{"compound": "Rb2SiF6", "space_group": "Fm-3m", "method": "PET-MAD-S 1.6 (machine-learned potential)", "average volume per atom [A^3/atom]": 16}
{"compound": "AuScC", "space_group": "P6_3mc, no. 186", "method": "DFT-PBEsol", "average volume per atom [A^3/atom]": 14}
{"compound": "Al4SbAs3", "space_group": "P-43m, no. 215", "method": "revPBE+D3(BJ)", "hole conductivity effective mass (directional harmonic mean) [m_e]": 0.214}
{"compound": "W2TaMo", "space_group": "P4mm, no. 99", "method": "optB88-vdW", "electronic density of states near the Fermi level (within about 0.2 eV) [states/eV per atom]": 0.439, "average Fermi velocity [10⁵ m/s]": 7.381}
{"compound": "rock-salt BaSe", "space_group": "Fm-3m", "method": "DFT-PBEsol", "average volume per atom [A^3/atom]": 35, "experimental value": "volume 35.94 Å³/atom (diffraction)"}
{"compound": "Mo2AsP", "space_group": "P-6m2, no. 187", "method": "DFT-r2SCAN", "formation energy [eV/atom]": -0.5}
{"compound": "AlLiGeO4", "space_group": "I-4, no. 82", "method": "PET-MAD-S 1.6 (machine-learned potential)", "bulk elastic modulus [GPa]": 64}
{"compound": "cubic BAs", "method": "DFT-PBE", "hole conductivity effective mass (directional harmonic mean) [m_e]": 0.235}
{"compound": "B2 ZnAu", "system": "under uniaxial strain of +0.5% in the [111] direction", "method": "DFT-PBE", "electronic density of states near the Fermi level (within about 0.2 eV) [states/eV per atom]": 0.237, "average Fermi velocity [10⁵ m/s]": 15.39, "Drude plasma energy ħω_p averaged over directions [eV]": 9.448, "unscreened plasma energy in the basal plane [eV]": 9.410, "Drude plasma frequency for light polarized along c [eV]": 9.525, "ρ_0λ averaged over transport directions [10⁻¹⁶ Ω m²]": 8.379}
{"compound": "InGa2P3", "space_group": "I-4m2", "method": "DFT-PBEsol", "formation energy [eV/atom]": -0.3}
{"compound": "HgLiAs", "space_group": "F-43m, no. 216", "method": "PET-OMat-S (machine-learned potential)", "formation energy [eV/atom]": -0.3}
{"compound": "Pb4TeS3", "space_group": "Pm-3m, no. 221", "method": "DFT-PBEsol", "remark": "doubtful: the cell and its end members may not have kept one structure", "ΔE_mix vs. Fm-3m PbTe and Fm-3m PbS [meV atom⁻¹]": 72.15}